Calculated properties

Compound & Symmetry & System & Functional & Remark & Result & lab value \\
\hline
GeSi3 & Fmm2 & +2% biaxial strain in the (100) plane & Tersoff (force field) & - & volume 22.6 Å³/atom & - \\
In$_2$GaPSb$_2$ & I-4m2, #119 & uniaxial [001] strain of +2% & PET-OMAD-S (machine-learned potential) & - & lowest optical phonon at the zone centre (negative if imaginary) 45.96 cm⁻¹ & - \\
SnGeSi$_3$ & R3m, #160 & - & SCAN & - & density of states within about 0.2 eV of the Fermi level 0.050 states/eV per atom & - \\
orthorhombic Li$_2$NiO$_2$ & - & - & PET-OMat-S (machine-learned potential) & without LO-TO splitting & top optical phonon 616 cm-1 & - \\
Pd$_2$GeIn & C222, #21 & - & PBEsol & - & volume 17.0 Å³/atom & - \\
fluorite-type PtAl2 & Fm-3m & - & PBEsol & - & elastic constant C44 48.51 GPa; Poisson's ratio (Hill average) 0.356; longitudinal speed of sound in a polycrystal 4.949 km/s; transverse speed of sound in a polycrystal 2.343 km/s; elastic Debye temperature 303.7 K & - \\
Sr$_2$MnGe$_3$ & Pnnm, #58 & - & PBE & - & energy of formation -0.37 eV/atom & - \\
Ni2PAs & P-6m2 & +1% biaxial strain in the (0001) plane & PBEsol & - & computed band gap 0.00 eV & - \\
rutile HfO2 & P42/mnm & -2% biaxial strain in the (001) plane & PBE & - & volume 12.4 Å³/atom & unstrained HfO2 (P21/c): volume = 11.53 Å³/atom (diffraction) \\
Hg$_3$CdS$_2$Te$_2$ & P4/mmm, #123 & - & PET-MAD-S 1.6 (machine-learned potential) & without LO-TO splitting & top optical phonon 183 cm-1 & - \\
W$_3$MoSi$_8$ & Cmmm, #65 & under biaxial strain of +1% in the (100) plane & PET-MAD-S 1.6 (machine-learned potential) & - & volume 13.5 Å³/atom & - \\
L10 FeNi & P4/mmm, #123 & uniaxial [110] strain of -2% & LDA & - & density of states within about 0.2 eV of the Fermi level 0.804 states/eV per atom; mean Fermi velocity 3.625 10⁵ m/s; spin polarisation near the Fermi level -4.37 %; largest spin moment on one atom 2.290 μB; energy relative to the unstrained cell 2.084 meV/atom; uniaxial stress, positive in tension -3.067 GPa & unstrained Fe0.5Ni0.5 (alloy, Fm-3m): ordered moment = 2.54 μB (single crystal, for Fe, 300 K, disordered, neutron scattering) \\
PbTi$_2$SnO$_6$ & P4/mmm, #123 & - & MACE-MPA-0 (machine-learned potential) & - & elastic constant C44 87.91 GPa; Poisson's ratio (Hill average) 0.295; longitudinal speed of sound in a polycrystal 6.545 km/s; transverse speed of sound in a polycrystal 3.531 km/s; elastic Debye temperature 506.6 K & - \\
GaAl3N4 & P3m1 & -0.8% uniaxial strain along [0001] & WC & - & energy relative to the unstrained cell 0.697 meV/atom; uniaxial stress, positive in tension -2.576 GPa & - \\
Lu$_2$Fe$_4$SnSi$_3$ & Pma2, #28 & - & PBE & - & energy of formation -0.48 eV/atom & - \\
Al$_3$B$_5$As$_8$ & Pm, #6 & - & vdW-DF-cx & doubtful: it includes the strain energy of another functional's geometry & energy of formation 0.17 eV/atom & - \\